crystal; space group; case; method; result; measured
Ru2HgSi; #123; -; PBEsol; "lattice constant a 2.917 Å; lattice constant c 6.780 Å; density 12.40 g/cm³; mean distance to the nearest neighbour 2.576 Å; shortest distance between two atoms 2.469 Å"; -
W2MoGeSi5; #8; -; PBE; "lattice constant a 7.936 Å; lattice constant b 4.590 Å; lattice constant c 7.946 Å; density 8.960 g/cm³; mean distance to the nearest neighbour 2.607 Å; β of the conventional cell 119.9 °"; -
rhombohedral perovskite CsGeI3; -; sulfur-for-iodine substitution, dopant: S, 8.33%; r2SCAN; "lattice constant a 8.363 Å; lattice constant c 10.58 Å; mean distance from the doped site to its 2 nearest neighbours 2.393 Å; change in volume per atom -5.851 %"; -
Sn2PbCdSeTe3; #47; -; PBEsol; "lattice constant a 4.357 Å; lattice constant b 6.184 Å; lattice constant c 8.662 Å; density 7.249 g/cm³; mean distance to the nearest neighbour 3.017 Å; mean distance from Pb to its 6 nearest neighbours 3.148 Å"; -
CdHg3Te4; #215; -; r2SCAN; lattice constant a 6.576 Å; -
Ge3C; #8; aluminum-for-germanium substitution (site 7 of 9), dopant: Al, 11.1%; PBE; "lattice constant a 12.18 Å; lattice constant b 3.487 Å; lattice constant c 10.84 Å; mean distance from the doped site to its nearest neighbour 2.000 Å; change in volume per atom -1.835 %"; -
Mg3ZnS4; P-6m2; Li substituting for Zn, 1 in 4; PBEsol; "lattice constant a 4.231 Å; lattice constant c 10.57 Å; mean distance from the doped site to its 5 nearest neighbours 2.588 Å; change in volume per atom 0.429 %"; -
BiPd; #194; -; r2SCAN; "lattice constant a 4.273 Å; lattice constant c 5.741 Å"; a = 4.23, c = 5.69 Å (diffraction)